Calculated properties

| Compound | Symmetry | Case | Theory | Remark | Result | expt. |
|---|---|---|---|---|---|---|
| NbMoSi (001) surface | No. 62 | slab thickness = 16.1 Å | vdW-DF-cx | doubtful: it includes the strain energy of another functional's geometry | E_surf 2.9 J/m2 | - |
| LiGeSe2 | No. 2 | - | PBEsol | - | unit-cell parameter a 6.688 Å; cell length b 8.597 Å; cell length c 10.55 Å | a = 6.773, b = 8.68, c = 10.63 Å (single crystal, 296 K, single-crystal X-ray diffraction, on the paper's own axes) |
| Hf3Ta2S2Se8 | Cm | sheet, 1 layer | r2SCAN+rVV10 | - | calculated band gap 0.0 eV | - |
| Ir2CoPt | No. 99 | substitutional Pd impurity at the Co site, 1 in every 8 substituted | SevenNet-l3i5 (machine-learned potential) | - | substitution energy E_sub 0.4 eV | - |
| chalcopyrite CuAlTe2 | - | substitutional Co impurity at the Al site, 1 in every 8 substituted | WC | - | net magnetic moment of the simulation cell (spin only) 2.081 μ_B; highest spin moment of any atom 1.945 μ_B | - |
| SnMoSe4 | No. 8 | neutral missing Sn atom, 36-atom simulation cell, with respect to the elemental phases | OFR2 | doubtful: it includes the strain energy of another functional's geometry | E_f 1.4 eV | - |
| Ag2Te2S | No. 12 | - | PET-OMat-S (machine-learned potential) | - | formation energy 0.0 eV per atom | - |
| RbPbTlBr6 | No. 149 | - | r2SCAN | doubtful | directionally averaged hole effective mass (harmonic mean) 4.544 m₀ | - |
| BaLaAgS3 | No. 11 | neutral S-on-Ag antisite, supercell size: 24 atoms | PBEsol+D3(BJ) | doubtful: the moment doesn't fit the electron count, so bands are partly filled on this k-mesh | net magnetic moment of the simulation cell (spin only) 0.851 μ_B; highest spin moment of any atom 0.257 μ_B | - |
| Ca2LaFeO6 | No. 148 | neutral H at an interstitial site, 40-atom simulation cell, with respect to the elemental phases | optPBE-vdW | not the ground state; doubtful: it includes the strain energy of another functional's geometry | E_f -0.4 eV | - |
| Nb3Ag2 (110) surface | No. 139 | slab thickness = 9.5 Å | vdW-DF3-opt1 | - | workfunction 4.7 eV | - |
| ScInGaAl2N5 | No. 20 | - | PBEsol | doubtful: it relaxed to a cell whose proportions differ from the given one's by over 8% | directionally averaged hole effective mass (harmonic mean) 1.975 m₀; energy relative to the composition-weighted average of In2GaAl2N5 and Sc2GaAl2N5 in their I-4m2 forms -7.924 meV atom⁻¹ | - |
| Ca2Ni | No. 62 | - | HSE06 | doubtful: it includes the strain energy of another functional's geometry | formation energy -0.1 eV per atom | - |
| Cd5SSeTe3 (11-20) surface | No. 160 | slab thickness = 8.9 Å | PBEsol | - | VBM depth below vacuum 5.5 eV | - |
| MnAg8 | I4/mmm | - | BEEF-vdW | - | total magnetic moment per atom 0.5 μB per atom | - |
| Pt4CuSe8 | R-3m | S substituting for Se (3-fold site), 1 in 16 | PBEsol | - | substitution energy E_sub 0.0 eV | - |
| Li6La2Ag7Au | No. 6 | - | PET-MAD-S 1.6 (machine-learned potential) | - | S-wave velocity of the polycrystalline material 1.491 km s⁻¹; elastic-constant Debye temperature T_D 186.3 K | - |
| In3GaTe2Se2 | No. 6 | 2D sheet, 2-layer slab | HSE06+D3 | - | cleaving energy 0.2 J/m2 | - |
| Sr3BiS4 (100) surface | No. 139 | slab thickness = 12.0 Å | r2SCAN | - | mean distance to the closest neighbouring atom 2.914 Å; separation of the film's two opposite outermost atomic planes 9.483 Å; minimum atomic pair distance r_min 2.651 Å | - |
| RuPdZnGa | No. 216 | neutral Ru-on-Zn antisite, supercell size: 32 atoms | r2SCAN | - | average outward movement of the atoms coordinating the defect site 0.010 Å; displacement d_max of the most displaced host atom 0.084 Å | - |
| Nb4B2SnS (11-20) surface | No. 187 | slab thickness = 8.2 Å | HSE06 | doubtful: it includes the strain energy of another functional's geometry | E_surf 2.6 J/m2 | - |
| Cs3KS2 | No. 115 | neutral missing K atom, supercell size: 24 atoms | TASK | - | net magnetic moment of the simulation cell (spin only) 1 μ_B; highest spin moment of any atom 0.097 μ_B | - |
| FeCo2B | - | (010) thin film, film thickness ~10 Å | PBEsol | - | unit-cell parameter a 4.351 Å; cell length b 5.178 Å; mean distance to the closest neighbouring atom 2.010 Å; thickness excluding van der Waals radii 8.798 Å | - |
| LaYS3 (010) surface | No. 11 | slab thickness = 11.9 Å | HSE06 | - | calculated direct band gap 2.351 eV | - |
| MgPtIn | No. 107 | - | BEEF-vdW | doubtful: it includes the strain energy of another functional's geometry | formation energy -0.5 eV per atom | - |
| Cu8P | No. 139 | - | SevenNet-0 (machine-learned potential) | - | bulk modulus B 135 GPa | - |
| NbMo2 | P-3m1 | (10-10) surface, 3.9 Å film | r2SCAN | - | workfunction 3.9 eV | - |
| Mg6Pt2Ag | No. 164 | - | r2SCAN | - | unit-cell parameter a 4.607 Å; cell length c 8.618 Å; density ρ 6.751 g/cm3; mean distance to the closest neighbouring atom 2.702 Å; minimum atomic pair distance r_min 2.630 Å | - |
| WIr5Al4 | No. 123 | - | r2SCAN+D3(BJ)+SOC | - | near-Fermi-level density of states (DOS, window half-width ≈ 0.2 eV) 0.202 states/eV per atom | - |
| CuPtBiS3 | P212121 | (001) surface, 18.7 Å film | HSE06 | - | E_vac − E_CBM 4.0 eV | - |
| Ba2Si3O8 | No. 14 | - | HSE06 | - | volume 16 Å³/atom | volume 15.64 Å³/atom (diffraction) |
| ZrAl2Si (100) surface | No. 139 | slab thickness = 3.8 Å | PBEsol | - | E_surf 1.9 J/m2 | - |